Calculated properties

At the GGA-PBE level, orthorhombic SnTiSi$_{2}$O$_{8}$ (space group Pmmn) shows a theoretical band gap E$_{g}$ of 1.8 eV.
At the GGA-PBE level, Sc2Si3N4O3 (space group P-421m) shows a theoretical density of 3.441 g/cm^3, a nearest-neighbor distance averaged over all atoms of 1.761 Å, a lattice constant a of 7.501 Å, a c-axis length of 4.772 Å and a Sc-site bond length averaged over the 9 nearest neighbours of 2.479 Å.
At the MACE-MPA-0 (machine-learned potential) level, AuPZr₂O₆ (space group #123) shows a minimum optical phonon frequency ω$_{min}$ at the Γ point (imaginary modes negative) of -417.2 cm^-1.
At the GGA-PBEsol level, trigonal AlB$_{2}$As$_{2}$P (space group P3m1) shows an electronic DOS in a window of about ±0.4 eV centered on the Fermi energy of 0.122 states/eV per atom.
At the GGA-PBE level, rhombohedral HgCdSTe (space group R3m) (-3% biaxial strain parallel to (0001)) shows a minimum optical phonon frequency ω$_{min}$ at the Γ point (imaginary modes negative) of 23.66 cm^-1.
At the PBE+U level, orthorhombic BaCaTi$_{2}$O$_{6}$ (space group Amm2) shows an electron effective mass m* of 0.78 m_0.
According to Tersoff (force field), 3C-silicon carbide (+1% biaxial strain parallel to (001)) has a minimum optical phonon frequency ω$_{min}$ at the Γ point (imaginary modes negative) of 953.3 cm^-1.
At the PET-OMat-S (machine-learned potential) level, orthorhombic ordered Zr$_{0.5}$Ti$_{0.5}$O$_{2}$ (space group Pmn2$_{1}$) (-1.5% biaxial strain in (001), no Poisson relaxation) shows a strain energy E$_{s}$ of 7.949 meV/atom and an avg. in-plane stress (+ = tension) of -7.421 GPa.
At the CHGNet 0.3.0 (machine-learned potential) level, tetragonal Dy$_{2}$O$_{2}$Te (dysprosium oxytelluride) (space group I4/mmm) (+1.5% biaxial strain parallel to (001)) shows a V/N of 19 Å³/atom. When unstrained Dy2O2Te (I4/mmm) is measured, the volume is 19.09 Å³/atom (diffraction).
At the MACE-MPA-0 (machine-learned potential) level, CuPt-ordered GaP$_{0.5}$As$_{0.5}$ (space group R3m) shows a Hill shear modulus of 40.27 GPa, a VRH Young's modulus of 102.4 GPa, a C11 of 134.7 GPa, a C12 of 48.31 GPa, a C13 of 41.31 GPa and a C33 of 139.6 GPa.
According to r²SCAN+D3(BJ), CdSn5O6 (space group P4mm) has a formation energy from the elements of -1.3 eV/atom.
At the PBE+D3(BJ) level, 2H-cadmium iodide (space group P$\bar{3}$m1) shows a V/N of 35 Å³/atom. In experiments on CdI2 (P3m1), the volume is 35.48 Å³/atom (diffraction).
At the r²SCAN+rVV10 level, orthorhombic NbTa$_{2}$P$_{3}$ (space group Ima2) shows a theoretical band gap E$_{g}$ of 0.0 eV.
At the r²SCAN level, rhombohedral InTlZnO$_{4}$ (space group R3m) shows a hole effective mass m$_{h}$* harmonically averaged over directions of 0.473 m_0.
According to GGA-PBEsol, tetragonal PbSnCs$_{2}$I$_{6}$ (space group P4/m) has an electron effective mass m* of 0.13 m_0.
According to GGA-PBE, orthorhombic Ni$_{3}$CoSi$_{8}$ (space group Pmmm) (-1% biaxial strain parallel to (001)) has a minimum optical phonon frequency ω$_{min}$ at the Γ point (imaginary modes negative) of 121.1 cm^-1.